Calculated properties

* hexagonal barium sulfide BaS in P6_3/mmc, optimized from the NiAs prototype: HSE03 computed E_gap 3.1 eV [experimental value: BaS (rock salt, Fm-3m): band gap 3.78 eV (indirect)]
* cubic zirconium cobalt phosphide ZrCoP in F-43m: DFT (PBEsol) D_calc 6.708 g/cc, nearest-neighbor distance averaged over all atoms 2.442 Å, lattice parameter a 5.639 Å, average nearest-neighbor distance at the 4-coordinate P site 2.442 Å
* monoclinic CoPt3GeSi3 in Pm: PW91 (remark: doubtful: it includes the strain energy of another functional's geometry) formation energy from the elements -0.6 eV atom⁻¹
* orthorhombic LuCoNi4Pb intermetallic in Pnma: DFT (PBE) formation energy from the elements -0.2 eV atom⁻¹
* ferruccite (NaBF4), +2% (001) biaxial strain: DFT-LDA volume 11 Å3/atom [experimental value: unstrained NaBF4 (Cmcm): volume 12.11 Å³/atom (diffraction)]
* orthorhombic Cd2SeTe in C222, P-4m2-ordered: DFT (PBEsol) volume 31 Å3/atom
* L12 FeNi3, +0.5% [111] uniaxial strain: EAM (force field) volume 10 Å3/atom [experimental value: unstrained FeNi3 (Pm-3m): volume 11.14 Å³/atom (diffraction)]
* rhombohedral BiFeO3 in R3c, at 1.5 GPa: HSE06 hybrid DFT computed lowest direct band-gap energy E_dir 3.291 eV, maximum local spin moment 4.126 μ_B [experimental value: BiFeO3 (R3c) at ambient pressure: ordered moment 3.75 μB (for Fe)]
* trigonal hafnium tin oxide HfSnO4 in P-3m1, +1% (0001) biaxial strain: PBE+D3(BJ) volume 14 Å3/atom
* trigonal CdHgSTe in P3m1, -1.5% equibiaxial strain in (0001), other strain components zero: vdW-DF-C09 (remark: without LO-TO splitting) ω_max(Γ) 274 cm^-1
* wurtzite MgS in P6_3mc, -1.6% (0001) biaxial strain: DFT (PBE) computed lowest direct band-gap energy E_dir 3.513 eV
* monoclinic yttrium gallium aluminum nitride YGa2AlN4 in Pm: HSE03 computed lowest direct band-gap energy E_dir 2.929 eV